Computed values

formula  symmetry  system  experiment  functional  result
double perovskite Ba2ZnMoO6  -  -  -  HSE06@PBE  theoretical lowest direct band-gap energy E_dir 4.215 eV
monoclinic CoPd2Au2Cu  Pm, no. 6  (001)-plane biaxial strain: -1%  -  PBE  longest center-to-vertex distance in the Pd coordination polyhedron 2.914 Å; (001) out-of-plane strain 0.887 %
monoclinic ScAl5N6  C2/m, no. 12  -  -  GW (G0W0@PBE)  theoretical band gap 4.29 eV
tetragonal ZrTiO4  I-4m2, no. 119  -  ZrTiO4 (orthorhombic alpha-PbO2 type, disordered, Pbcn): formation enthalpy -2015 kJ/mol (powder, 298 K, oxide-melt solution calorimetry with tabulated oxide enthalpies)  PBEsol  heat of formation -3.31 eV per atom
trigonal GaAlPAs  P3m1, no. 156  +1% biaxial strain in (0001), no Poisson relaxation  -  GW (G0W0@PBE)  theoretical band gap 1.74 eV
trigonal Te  -  -2.25% uniaxial deformation along [11-20]  -  PET-OMAD-S (machine-learned potential)  strain energy per atom 1.607 meV per atom; uniaxial normal stress (compression negative) -0.579 GPa
hexagonal ZrFe6Ge6  P6/mmm, no. 191  (11-20)-plane biaxial strain: +2.4%  -  LDA  net magnetization 0.87 μ_B/atom
tetragonal MnFe2Ni9  P4/mmm, no. 123  (001)-plane biaxial strain: -1%  -  MACE-MPA-0 (machine-learned potential)  strain energy per atom 2.093 meV per atom; mean in-plane stress (negative in compression) -3.064 GPa